Crystal  Symmetry  System  Functional  Remark  Calculated band gap [eV]  experimental value
Ru2CaSrSi2  P4mm  -  vdW-DF3-opt2  -  0.00  -
PbSn5As6  Cm  -  HISS  -  0.37  -
BiSbTe3  P2/m  -  HISS+SOC  doubtful: the k-points may have missed a band edge, or a crossing of bands  0.23  -
Ni3Pb  Pm-3m  on the lattice of Pt3Pb  hybrid DFT (HSE06)  -  0.00  -
Mg2SrH6  P4/mmm  -  DFT (r2SCAN)  -  3.27  -
PtRh2Hf  P4/mmm  -  DFT (r2SCAN)  -  0.00  -
Cu3AsSe3S  R3m  -  DFT (PBEsol)  -  0.00  -
ZrY2O5  Cmc21  with the lattice vectors of Bi2ZrO5  r2SCAN+D3(BJ)  -  3.85  -
ordered Ba0.5Ca0.5Se  P63/mmc  with the lattice vectors of BaCaS2  SCAN+rVV10  -  1.87  -
monoclinic Y2O3  C2/m  +2.25% uniaxial strain along [100]  DFT (PBEsol)  -  3.98  unstrained Y2O3 (bixbyite, Ia-3): band gap 5.5 eV
PdSrH4  Immm  under +1.5% shear between [001] and [100]  r2SCAN+rVV10  -  1.76  -
In2MgGeN4  I-42m  -  RS-DDH  -  2.09  -